First-principles data

We ran GGA-PBE on TaRhSr₄O₈ (C2/m) and found that its volume is 14.6 Å³ per atom.
We ran r2SCAN meta-GGA on Al₈ZrBa (C2/m) (uniaxially strained by +2.4% along [010]) and found that its volume is 20.9 Å³ per atom.
When Ni₅PtFeMn (Immm) is calculated with SevenNet-0 (machine-learned potential), the bulk modulus is 168 GPa.
We ran PET-MAD-S 1.6+D3(BJ) (machine-learned potential) on W₄Se₇Te (P3m1) (-4.5% equibiaxial strain in (0001)) and found that its energy relative to the unstrained cell is 61.56 meV/atom and its mean in-plane stress, positive in tension is -10.73 GPa.
We ran GGA-PBEsol on Sn₂CdPb₃Te₆ (Cmmm) (remark: doubtful) and found that its density of states within about 0.4 eV of the Fermi level is 0.119 states/eV per atom.
We ran SevenNet-0 (machine-learned potential) on Ga3Al5N8 (P3m1) (P3m1 order with 12% unlike pairs) and found that its energy of formation is -1.10 eV per atom.
We ran DFT-LDA on Co2PBr (P3m1) (remark: doubtful) and found that its density of states within about 0.2 eV of the Fermi level is 0.579 states/eV per atom and its spin polarisation near the Fermi level is -29.37 %.
When VMoN₂ (P4/mmm) is calculated with PET-OMAD-S (machine-learned potential) (remark: without LO-TO splitting), the top optical phonon is 548 cm⁻¹.
When cubic perovskite TiBaO₃ (uniaxially strained by -3% along [111]) is calculated with r2SCAN meta-GGA, the volume is 12.7 Å³ per atom. When unstrained TiBaO3 (Pm-3m) is measured, the volume is 13.61 Å³/atom (diffraction).
We ran GGA-PBEsol on KNi2Hg9 (P6/mmm) and found that its density of states within about 0.4 eV of the Fermi level is 0.469 states/eV per atom.
When Re₂TiTa (P2/m) (-1.5% equibiaxial strain in (001)) is calculated with GGA-PBEsol, the density of states within about 0.2 eV of the Fermi level is 0.495 states/eV per atom, the energy relative to the unstrained cell is 9.504 meV/atom and the mean in-plane stress, positive in tension is -6.587 GPa.
We ran GGA-PBEsol on V₂Nb₄C₃N₃ (P3m1) (+2% equibiaxial strain in (112̄0)) and found that its density of states within about 0.4 eV of the Fermi level is 0.526 states/eV per atom, its energy relative to the unstrained cell is 13.26 meV/atom and its mean in-plane stress, positive in tension is 9.932 GPa.
We ran GGA-PBEsol on a two-dimensional (2D) nanosheet of Cr₃InO₄Cl₄ and found that its net moment is 0.75 μB per atom.
We ran MACE-MPA-0+D3(BJ) (machine-learned potential) on Bi2Sb2SeTe5 (R3m) and found that its volume is 31.8 Å³ per atom.
When VMoB₂ (I4₁md) is calculated with WC, the calculated band gap is 0.00 eV.
We ran WC on AlScLa₂O₆ (P4/mmm) and found that its calculated band gap is 2.88 eV.
We ran HSE06@PBE on Sn₃Ge₃Si₆N₁₆ (P1) (-2.25% equibiaxial strain in (010)) and found that its calculated smallest direct gap is 4.225 eV.
When W₄S₇Te (P3m1) (+3% strain along [112̄0], no Poisson relaxation) is calculated with GFN1-xTB (tight binding), the mean electron mass is 0.62 electron masses.
When PtMn3 (Pm-3m) is calculated with WC (remark: not the ground state), the density of states within about 0.2 eV of the Fermi level is 1.206 states/eV per atom, the mean Fermi velocity is 3.561 10⁵ m/s, the spin polarisation near the Fermi level is 16.47 % and the largest spin moment on one atom is 0.654 μB. As measured, PtMn3 (Pm-3m) has an ordered moment of 3 μB (for Mn, 77 K, neutron powder diffraction).
When InTiZrC (P6̄m2) is calculated with PET-OMat-S (machine-learned potential), the bulk modulus is 112 GPa. When InTiZrC (P63/mmc) is measured, the bulk modulus is 131 GPa (anvil cell compression).
We ran GGA-PBE on Ga₃Er (Pm3̄m) (under 10 GPa) and found that its density of states within about 0.2 eV of the Fermi level is 2.242 states/eV per atom, its mean Fermi velocity is 1.248 10⁵ m/s, its spin polarisation near the Fermi level is -88.08 % and its largest spin moment on one atom is 2.586 μB.
When beta-TaNO (P2₁/c) is calculated with r2SCAN meta-GGA, the lattice constant a is 4.979 Å, the lattice constant b is 5.043 Å, the lattice constant c is 5.195 Å, the density is 10.89 g/cm³, the mean distance to the nearest neighbour is 2.026 Å and the β of the conventional cell is 99.58 °. In experiments on it, a = 4.967, b = 5.035, c = 5.183 Å (baddeleyite (monoclinic), 300 K, powder XRD, on the paper's own axes).
When Sb4SeS (P-3m1) is calculated with vdW-DF, the calculated band gap is 0.00 eV.
When LiVNBr (P-6m2) (at 2 GPa) is calculated with PBE+D3(BJ), the density of states within about 0.2 eV of the Fermi level is 0.430 states/eV per atom, the spin polarisation near the Fermi level is -6.01 % and the largest spin moment on one atom is 0.793 μB.